First-principles data

When zinc-blende GaSb is calculated with GGA-PBE, the empirical-model Hv is 4.364 GPa, the speed of sound (longitudinal, polycrystalline) is 3.985 km s⁻¹, the transverse wave speed c<sub>T</sub> in a polycrystalline solid is 2.335 km s⁻¹ and the Debye temperature derived from elastic moduli is 248.1 K. Measurements on it find a Knoop hardness of 4.48 GPa (sphalerite, varies by 0.27 GPa with indenter orientation), a longitudinal speed of sound of 4.3 km/s, a transverse speed of sound of 2.52 km/s and a Debye temperature of 265.5 K (sphalerite, from elastic constants, from elastic moduli, at 0 K).
When Ge<sub>2</sub>Ni<sub>3</sub>PdSi<sub>2</sub> (Pm, monoclinic) is calculated with GGA-PBE, the shortest Ge–neighbor distance in the first coordination shell is 2.325 angstrom and the d<sub>max</sub> from Ge to its first coordination shell is 2.773 angstrom.
We ran GGA-PBEsol on BN<sub>2</sub>Sc (P3m1, trigonal) and found that its formation energy from the elements is -0.9 eV/atom.
We ran GGA-PBEsol on CrF<sub>5</sub>Ga (Immm, orthorhombic) (+3% (010) biaxial strain) and found that its volume per atom is 13 Å³ per atom.
When NaCl-type SSn is calculated with LDA, the volume per atom is 23 Å³ per atom. In the lab, it shows a volume of 24.39 Å³/atom (diffraction).
We ran PET-OMAD-S (machine-learned potential) on beta-N<sub>4</sub>Si<sub>3</sub> (+1.6% (0001) biaxial strain, out-of-plane dimension fixed) and found that its strain energy per atom is 9.481 meV atom⁻¹ and its mean in-plane normal stress in the tension-positive convention is 8.768 GPa.
When PTa (P-6m2, hexagonal) (-2.25% (11-20) biaxial strain) is calculated with r²SCAN, the a-axis length is 3.282 angstrom, the unit-cell parameter c is 3.240 angstrom, the ρ<sub>calc</sub> is 11.39 g/cm3, the mean NN distance is 2.498 angstrom, the shortest P–neighbor distance in the first coordination shell is 2.498 angstrom and the d<sub>max</sub> from P to its first coordination shell is 2.516 angstrom. When unstrained PTa (I41md) is measured, the density is 11.1 g/cm³.
When INNi<sub>3</sub>Sn<sub>2</sub> (R3m, rhombohedral) (uniaxial [1-100] strain of -1.5%) is calculated with vdW-DF-cx, the DOS near E<sub>F</sub> (about ±0.2 eV) is 0.469 states/eV per atom.